DFT results

TaNbCo3Ni (R3m) / SevenNet-l3i5 (machine-learned potential) (remark: without LO-TO splitting) / highest phonon wavenumber at q = 0 (without LO–TO splitting) 364 cm^-1
LaScCu2O2Te2 (P4mm) / PBEsol / crystal density 6.876 g/cm³ / mean nearest-neighbour (NN) spacing 2.405 angstrom / lattice constant a 3.945 angstrom / unit-cell parameter c 9.280 angstrom / average distance from the Sc site to its 4 nearest neighbors 2.138 angstrom
Cr5MoSi2 (P-4m2) / BEEF-vdW / DOS near E_F (about ±0.4 eV) 0.723 states/eV per atom / mixing energy relative to Mo3Si and Cr3Si in the Pm-3n structure 38.77 meV atom⁻¹
CdBaSe2O6 (R-3) / PBEsol / average volume per atom 16.2 A^3/atom; vs observed: CdBaSe2O6 (Pnma): volume 16.10 Å³/atom (273 K, diffraction)
AlZr3C2N2 (P3m1) / SG4 / heat of formation -0.87 eV/atom
NbB4 (P63/mmc) / PBEsol / heat of formation -0.25 eV/atom
AgSc3Mg2 (P4/mmm) / r2SCAN / electron-phonon resistivity at 300 K 30.8 micro-ohm cm
CSi3 (P-3m1) / PET-OMAD-S (machine-learned potential) (remark: without LO-TO splitting) / highest phonon wavenumber at q = 0 (without LO–TO splitting) 734 cm^-1
Pd6VTiSc4 (C2/m) / PBEsol+SOC / computed bandgap 0.00 eV
VSe (P63/mmc), -1.6% biaxial strain in the (0001) plane / PBEsol+DMFT (remark: not the ground state) / computed bandgap 0.64 eV
Ti2Nb2CN3 (Amm2) / MACE-MPA-0 (machine-learned potential) (remark: without LO-TO splitting) / highest phonon wavenumber at q = 0 (without LO–TO splitting) 590 cm^-1
TeSe2 (C2), external pressure of 8 GPa / r²SCAN+D3(BJ) / average volume per atom 23.3 A^3/atom
Rh3Nb2Ta (P4/mmm) / SG4 (remark: without LO-TO splitting) / highest phonon wavenumber at q = 0 (without LO–TO splitting) 223 cm^-1
CsLiCuAgBr4 (C2) / PET-OMAD-S (machine-learned potential) / ω_max(Γ) of the simulation cell 311.1 cm^-1 / mixing energy relative to CsLiCu2Br4 and CsLiAg2Br4 in the I222 structure 2.017 meV atom⁻¹
Ba2CuSeO6 (Fm-3m) / r2SCAN / heat of formation -1.76 eV/atom
ordered W0.4Mo0.6C (P-6m2) / PBEsol / wavenumber of the lowest-lying optical phonon at the Brillouin zone centre (negative if imaginary) 103.5 cm^-1 / basal-plane resistivity due to electron-phonon scattering at 300 K 8.223 micro-ohm cm / phonon-limited resistivity along the c axis at 300 K 11.23 micro-ohm cm / electron-phonon interaction constant lambda 0.170 / electronic mean free path at T = 300 K 23.38 nm